First-principles data

When Mn4F11 in P1 is calculated with r2SCAN+U+rVV10, the average volume per atom is 13.1 Å3/atom.

We ran PBE on Gd3Pd2N3 in #139 and found that its enthalpy of formation is -1.15 eV atom⁻¹.

When IrTeI in #156 is calculated with HSE06, the calculated min. direct gap is 1.60 eV and the calculated fundamental gap including spin–orbit effects is 0.98 eV.

When NaCoPt2O6 in #146 is calculated with r2SCAN, the shear modulus G is 34 GPa and the elastic modulus is 88 GPa.

We ran r2SCAN on Ag2RuNbO6 in #146 and found that its enthalpy of formation is -1.42 eV atom⁻¹.

When BaIn2Se4 in #97 is calculated with r2SCAN, the calculated VBM–CBM gap is 2.43 eV. Measurements on BaIn2Se4 (Fddd) find a band gap of 2.62 eV (single crystal, 11 K, optical energy gap).

We ran r2SCAN on Li9Cr2N7 in P1 and found that its average volume per atom is 9.9 Å3/atom.

When Bi2InO2F5 in Cm is calculated with HSE06, the calculated min. direct gap is 4.04 eV.

When U3N2S in P-3m1 is calculated with r2SCAN, the calculated VBM–CBM gap is 0.00 eV.

We ran r2SCAN on Mg2CoH6 in #225 and found that its maximum on-site magnetic moment is 0.41 μB, its μ_0M_s is 0.11 T and its magnitude of the spin polarization at the Fermi level is 11 %.

When Gd2LuPd2 in #148 is calculated with r2SCAN, the bulk modulus is 71 GPa.

We ran r2SCAN on CaMnGe in #194 and found that its average volume per atom is 21.9 Å3/atom. Experiment gives CaMnGe (P4/nmm) a volume of 21.53 Å³/atom (diffraction).

We ran PBE on Y2MgCu2 in #127 and found that its average volume per atom is 21.8 Å3/atom. Experiment gives it a volume of 21.76 Å³/atom (diffraction).

When TlVF3 in #194 is calculated with r2SCAN+rVV10, the magnetic moment is 0.00 μ_B/atom.

When CaZnOS in #156 is calculated with r2SCANh, the magnetic moment is 0.00 μ_B/atom.

We ran PBE on TmPd4In3 in #166 and found that its enthalpy of formation is -0.67 eV atom⁻¹.

When LaAuAs in #194 is calculated with r2SCAN, the shear modulus G is 36 GPa and the elastic modulus is 93 GPa.

We ran RPBE on UNiSi in #62 (compare: mixture) and found that its volume calculated with the RPBE functional is 17.00 Å3/atom, its ΔE_f (RPBE) is -0.469 eV atom⁻¹ and its RPBE max. site moment is 1.72 μB.

When TaNi2Si2 in #139 is calculated with r2SCAN+rVV10, the mass per unit volume is 9.37 g cm⁻³, the E_hull (compound itself excluded from the hull) is 105 meV/atom, the E_coh is 6.09 eV atom⁻¹ and the DOS at the Fermi level is 0.44 per eV per atom.

We ran r2SCAN on Sr2Cu9Ga8 in #166 and found that its mass per unit volume is 7.36 g cm⁻³, its E_coh is 3.42 eV atom⁻¹ and its DOS at the Fermi level is 0.325 per eV per atom.

When A-site-ordered perovskite TmCu3Fe4O12 in #204 is calculated with r2SCAN linear response, the width of the magnon spectrum calculated by linear response is 101 meV, the Curie-Weiss temperature from linear response is -887 K and the magnon velocity v_m calculated by the linear-response method is 31.6 km/s.

When Tl2Cd3Se4 in P42/mcm is calculated with r2SCAN+rVV10, the average volume per atom is 28.3 Å3/atom.

When TiFeH6 in #186 is calculated with PBE, the magnetic moment is 0.00 μ_B/atom.

When Cs3ZnCl5 in P2221 is calculated with r2SCAN+rVV10, the enthalpy of formation is -2.04 eV atom⁻¹.